DFT results

Task: estimate the BLYP result for YAuGe (space group P63mc).
Answer: vL 3.73 km s⁻¹, transverse elastic wave velocity 1.96 km s⁻¹ and Debye temperature θD 231 K
As measured, it has a Debye temperature of 289 K (calorimetric, T^3 term of the low-temperature specific heat).

Task: estimate the revPBE+D3 result for NiLuSi3 (space group Cmmm, No. 65).
Answer: vL 6.16 km s⁻¹, transverse elastic wave velocity 3.68 km s⁻¹ and Debye temperature θD 490 K

Task: estimate the rev-vdW-DF2 result for C15 HfV2 (space group Fd-3m).
Answer: vL 4.00 km s⁻¹, transverse elastic wave velocity 0.557 km s⁻¹ and Debye temperature θD 75.0 K
As measured, it has a Debye temperature of 187 K (Laves phase, calorimetric).

Q: What does AM05 give for β-FeSi2?
A: The vL is 8.67 km s⁻¹, the transverse elastic wave velocity is 5.23 km s⁻¹ and the Debye temperature θD is 749 K.
Experimentally, FeSi2 (Cmce) has a Debye temperature of 630 K (0 K, calorimetric, heat capacity).

Q: What does optB86b-vdW give for CuV2S4 (space group Fd-3m)?
A: The vL is 5.85 km s⁻¹, the transverse elastic wave velocity is 2.83 km s⁻¹ and the Debye temperature θD is 371 K.

Q: What does r2SCAN+D3 give for layered perovskite RuSr2O4?
A: The vL is 6.58 km s⁻¹, the transverse elastic wave velocity is 3.67 km s⁻¹ and the Debye temperature θD is 505 K.
Measurements on it find a Debye temperature of 417 K (polycrystal, calorimetric, low-temperature limit, fit 4-12 K, relaxation calorimetry).

Q: What does LAK give for L12 Rh3Ti?
A: The vL is 6.12 km s⁻¹, the transverse elastic wave velocity is 3.48 km s⁻¹ and the Debye temperature θD is 468 K.
When Rh3Ti (Pm-3m) is measured, the Debye temperature is 526 K (calorimetric).

Task: estimate the RPBE result for MgAl2O4 spinel (space group Fd-3m).
Answer: vL 9.37 km s⁻¹, transverse elastic wave velocity 5.28 km s⁻¹ and Debye temperature θD 799 K
In experiments on it, the longitudinal speed of sound is 9.95 km/s (spinel, mean value for mineral), the transverse speed of sound is 5.504 km/s (spinel, single crystal, 298 K, Hill average from single-crystal elastic constants, ultrasonic pulse) and the Debye temperature is 862 K (300 K, from elastic constants, derived from measured elastic moduli at T).

Task: estimate the RPBE result for pyrite-type PtSb2 (space group Pa-3, No. 205).
Answer: vL 4.06 km s⁻¹, transverse elastic wave velocity 2.28 km s⁻¹ and Debye temperature θD 260 K
Experiment gives it a Debye temperature of 325 K (single crystal, 300 K, calorimetric, approximate, heat capacity).

Q: What does PBE give for Al3Ni2Ce (space group P6/mmm, No. 191)?
A: The vL is 6.01 km s⁻¹, the transverse elastic wave velocity is 3.53 km s⁻¹ and the Debye temperature θD is 459 K.

Task: estimate the RPBE result for B33 ZrNi (space group Cmcm).
Answer: vL 4.95 km s⁻¹, transverse elastic wave velocity 2.21 km s⁻¹ and Debye temperature θD 282 K
In the lab, it shows a Debye temperature of 270 K (CrB type).

Q: What does revTPSS give for rock-salt NaCl (space group Fm-3m)?
A: The vL is 4.54 km s⁻¹, the transverse elastic wave velocity is 2.66 km s⁻¹ and the Debye temperature θD is 309 K.
Experimentally, it has a longitudinal speed of sound of 4.55 km/s (halite, isotropic polycrystal average), a transverse speed of sound of 2.58 km/s (halite) and a Debye temperature of 308 K (calorimetric, from low-temperature specific heat).

Q: What does PBE give for monoclinic Cu2GeS3?
A: The vL is 5.19 km s⁻¹, the transverse elastic wave velocity is 2.79 km s⁻¹ and the Debye temperature θD is 344 K.
When it is measured, the longitudinal speed of sound is 5.66 km/s (298 K, ultrasonic) and the Debye temperature is 254 K (300 K).

Q: What does PBE+D3 give for SnMn3 (space group P6_3/mmc, No. 194)?
A: The vL is 4.97 km s⁻¹, the transverse elastic wave velocity is 2.67 km s⁻¹ and the Debye temperature θD is 365 K.

Task: estimate the r2SCAN result for chalcopyrite InCuTe2.
Answer: vL 3.63 km s⁻¹, transverse elastic wave velocity 1.92 km s⁻¹ and Debye temperature θD 203 K
Experimentally, InCuTe2 (I-42d) has a longitudinal speed of sound of 3.52 km/s (at room temperature, by ultrasonic pulse-echo, on a polycrystal), a transverse speed of sound of 1.853 km/s (polycrystal, 295 K, ultrasonic pulse-echo) and a Debye temperature of 195.1 K (low-temperature limit).

Task: estimate the vdW-DF3-opt2 result for scheelite-type MoSrO4 (space group I4_1/a, No. 88).
Answer: vL 5.04 km s⁻¹, transverse elastic wave velocity 2.73 km s⁻¹ and Debye temperature θD 370 K
Experimentally, MoSrO4 (I41/a) has a longitudinal speed of sound of 5.079 km/s (Hill average from single-crystal elastic constants, ultrasonic pulse), a transverse speed of sound of 2.83 km/s (298 K, Hill average from single-crystal elastic constants, ultrasonic pulse) and a Debye temperature of 252 K (scheelite, from elastic constants).

Q: What does revPBE give for Rh (space group Fm-3m)?
A: The vL is 6.05 km s⁻¹, the transverse elastic wave velocity is 3.49 km s⁻¹ and the Debye temperature θD is 474 K.
Experiment gives Rh (Fm-3m) a longitudinal speed of sound of 6190 m/s, a transverse speed of sound of 3470 m/s and a Debye temperature of 500 K (calorimetric, low-temperature heat capacity).

Task: estimate the vdW-DF-cx result for ZnTe (space group F-43m, No. 216).
Answer: vL 3.73 km s⁻¹, transverse elastic wave velocity 2.01 km s⁻¹ and Debye temperature θD 217 K
When ZnTe (F-43m) is measured, the longitudinal speed of sound is 3.8 km/s (298 K) and the Debye temperature is 222 K.

Q: What does revTPSS give for C15 V2Zr?
A: The vL is 5.00 km s⁻¹, the transverse elastic wave velocity is 1.30 km s⁻¹ and the Debye temperature θD is 174 K.
Experiment gives it a Debye temperature of 219 K (Laves phase, calorimetric).

Task: estimate the PBE+D3 result for hcp Sc (space group P63/mmc).
Answer: vL 5.73 km s⁻¹, transverse elastic wave velocity 3.32 km s⁻¹ and Debye temperature θD 383 K
In the lab, it shows a longitudinal speed of sound of 5.57 km/s, a transverse speed of sound of 3.07 km/s and a Debye temperature of 346 K (compiled low-temperature limit).

Q: What does vdW-DF-cx give for AlB2-type MgB2 (space group P6/mmm, No. 191)?
A: The vL is 10.8 km s⁻¹, the transverse elastic wave velocity is 6.74 km s⁻¹ and the Debye temperature θD is 1014 K.
In the lab, it shows a Debye temperature of 1050 K (fitted between 20 and 50 K, from the heat capacity's T³ term, on a powder).

Q: What does LAK give for rhombohedral B4C?
A: The vL is 14.2 km s⁻¹, the transverse elastic wave velocity is 8.97 km s⁻¹ and the Debye temperature θD is 1498 K.
When it is measured, the longitudinal speed of sound is 13.3 km/s, the transverse speed of sound is 8.9 km/s (polycrystal, ultrasonic) and the Debye temperature is 1370 K (calorimetric).

Task: estimate the MS2 result for NiYC2 (space group Amm2, No. 38).
Answer: vL 7.21 km s⁻¹, transverse elastic wave velocity 4.22 km s⁻¹ and Debye temperature θD 603 K
Measurements on NiYC2 (Cm) find a Debye temperature of 582 K (calorimetric, relaxation calorimetry).

Task: estimate the r2SCAN+D3 result for InHf2C MAX phase.
Answer: vL 4.94 km s⁻¹, transverse elastic wave velocity 3.00 km s⁻¹ and Debye temperature θD 381 K
As measured, it has a Debye temperature of 330 K (211 MAX phase, calorimetric).